First-principles data

La3Si7 (space group Cmmm)
functional: PET-MAD-S 1.6 (machine-learned potential)
cell volume per atom: 22 Å3/atom

B2 RuSc, under an applied pressure of 2 GPa
functional: TPSS
cell volume per atom: 16 Å3/atom
observed: RuSc (Pm-3m) at ambient pressure: volume = 16.43 Å³/atom (diffraction)

Br₆Cs₂GeHg (space group P4/mmm, tetragonal), -2% biaxial strain parallel to (001)
functional: PBEsol
ε⊥ (normal to the (001) plane): 1.524 %

Ge₃O₈Zr (space group C222, orthorhombic)
functional: PBEsol
unit cell dimension a: 5.345 angstrom
b: 9.592 angstrom
unit-cell parameter c: 5.361 angstrom
volumetric mass density: 5.281 g cm⁻³
average nearest-neighbour interatomic distance: 1.911 angstrom
shortest Zr–X distance (X in the first shell): 2.040 angstrom

Co₂GeNi₂Si₃ (space group Pm, monoclinic), -3% biaxial strain parallel to (001)
functional: PBE
maximum first-shell bond length around nickel: 2.895 angstrom
ε⊥ (normal to the (001) plane): 3.028 %

tungsten(VI) oxide (WO₃) (space group P4/nmm, tetragonal)
functional: r2SCAN
remark: doubtful
orientationally averaged effective hole mass (harmonic average): 1.623 m_e

PtSi₄Ti₂Zr (space group Pm, monoclinic), -0.5% biaxial strain parallel to (001)
functional: PBEsol
unit cell dimension a: 4.917 angstrom
b: 3.689 angstrom
unit-cell parameter c: 6.778 angstrom
volumetric mass density: 6.678 g cm⁻³
average nearest-neighbour interatomic distance: 2.471 angstrom
shortest Pt–X distance (X in the first shell): 2.435 angstrom

Co₃Fe₂Ni (space group Pmm2, orthorhombic)
functional: MACE-MPA-0 (machine-learned potential)
enthalpy of formation: 0.0 eV atom⁻¹

Ni4HfZrSi4 (space group Cmmm), -0.5% uniaxial strain along [010]
functional: PBEsol
calculated Eg: 0.0 eV

cadmium antimonide (CdSb) (space group Pmmm, orthorhombic)
functional: r2SCAN
N(E) within ~0.2 eV of EF: 0.498 states/eV per atom
average Fermi velocity: 12.09 10⁵ m/s

O₆SnSr₂Ti (space group P4mm, tetragonal)
functional: PBE
me*: 3.28 m_e

Nb4Ag (space group I4/mmm)
functional: PBE
remark: doubtful: it includes the strain energy of another functional's geometry
enthalpy of formation: 0.2 eV atom⁻¹

MoO₆W (space group P2₁, monoclinic)
functional: r2SCAN
calculated minimum vertical band gap: 1.747 eV

CsCl-type InSb (space group Pm-3m)
functional: r2SCAN
N(E) within ~0.2 eV of EF: 0.562 states/eV per atom

Ag₂Al₃Co (space group P3m1, trigonal), collinear AFM, moments changing sign from one (0001) plane to the next
functional: BLYP
N(E) within ~0.4 eV of EF: 0.582 states/eV per atom
largest single-site spin moment (m_max): 0.887 Bohr magnetons

tetragonal barium acetylide (space group I4/mmm, tetragonal)
functional: WC
calculated minimum vertical band gap: 2.159 eV